HSE06 run on Ca3Al2C2O2 (No. 166) finished: theoretical VBM–CBM gap = 2.03 eV
phonons alone in r2SCAN, at 300 K run on Hf3B2C2 (No. 166) finished: r2SCAN electron mean free path at 300 K = 18.1 nm
HSE06 run on Ba4Ga6O12Te (No. 217) finished: theoretical VBM–CBM gap = 2.92 eV
r²SCAN run on LiVRhIn (No. 216) finished: total magnetic moment per atom = 0.00 Bohr magnetons per atom
r²SCAN run on K3Ga2N3 (No. 63), (0 1 0)-oriented surface finished: surface energy γ = 0.12 J m-2
r²SCAN run on NiRuAl2 (No. 123), (2 1 1)-oriented surface, spin-paired calculation finished: work function = 4.52 eV
r²SCAN run on Li8ZrW6N12 (No. 162) finished: formation energy from the elements = -0.91 eV atom⁻¹
optB86b-vdW run on HfBeB (No. 187) finished: mean atomic volume = 11.2 Å^3/atom
r2SCAN+rVV10 run on Na4AgAlTe4 (No. 61), (1 1 0)-oriented surface finished: surface energy γ = 0.34 J m-2
r²SCAN run on Sr3CaHgSi (No. 11) finished: bulk modulus K = 29 GPa
r²SCAN run on AgZnGeTe3 (No. 14) finished: total magnetic moment per atom = 0.00 Bohr magnetons per atom
HSE06 run on Gd2O3 (No. 12) finished: theoretical VBM–CBM gap = 5.25 eV; vs lab value: Gd2O3 (Ia-3): band gap 5.2 eV
r²SCAN run on HfTaNi (No. 127), (2 1 1)-oriented surface, spin-paired calculation finished: surface energy γ = 2.30 J m-2
TASK run on Ca6La6ScGa6Al6Hf6SbO48 (No. 1) finished: theoretical Eg^dir − Eg (TASK) = 0.03 eV
r2SCAN+U run on Mn2PtO6 (No. 60) finished: mean atomic volume = 9.7 Å^3/atom
r2SCAN+U run on WMoO6 (No. 7) finished: bulk modulus K = 38 GPa
r²SCAN run on Cs3Al3OSe5 (No. 2) finished: bulk modulus K = 13 GPa
r2SCAN+rVV10 run on MgAl3SiP5 (C2221), (601) surface finished: surface energy γ = 1.17 J m-2
phonons at Γ and the response to a field (r2SCAN) run on Mg17HgSi9 (No. 146), temperature: 300, bands: hse06, carriers: holes, doping: 19 finished: low-frequency dielectric constant used as input to AMSET = 23.4, effective polar phonon energy = 34 meV
r2SCAN+rVV10 run on Li2SrCa2Ge2Te4Se2 (R-3m) finished: bulk modulus K = 44 GPa
r²SCAN run on TiNiPt2 (No. 123) finished: mean atomic volume = 13.9 Å^3/atom
r²SCAN run on TlI-type AgCl (Cmcm) finished: maximum zone-center phonon frequency without the nonanalytic correction = 181 cm^-1, IR intensity ratio I_max/ΣI = 39 %, IR intensity of the strongest mode = 86 km/mol per formula unit, volume-normalized sum of all IR mode intensities = 5.39 km/mol per Å³, frequency of the most intense IR-active mode = 134 cm^-1; vs lab value: AgCl (Fm-3m): highest zone-centre phonon 105 cm⁻¹ (290 K, far-infrared reflection)
Boltzmann equation in PET-MAD, on a structure that the potential relaxed and DFT didn't run on Cu4TiTeSe3 (R3m), temperature: 300 finished: Tr(κL)/3 at 300 K (BTE, ML interatomic potential) = 1.48 W/m-K, highest principal lattice thermal conductivity at 300 K from the Peierls–Boltzmann equation with a machine-learned force field = 1.58 W/m-K, MLIP-BTE phonon thermal conductivity at 300 K, minimised over all directions = 1.28 W/m-K, lattice thermal conductivity anisotropy ratio κ_max/κ_min at 300 K (BTE, machine-learned potential) = 1.23, Tr(κL)/3 of the isotope-pure crystal at 300 K from the phonon Boltzmann equation with an ML interatomic potential = 1.48 W/m-K, MLIP-predicted mean relative line width of the phonon modes at 300 K from the Peierls-Boltzmann equation = 4.40 %
r²SCAN run on Mg5Al7O16 (No. 10) finished: bulk modulus K = 188 GPa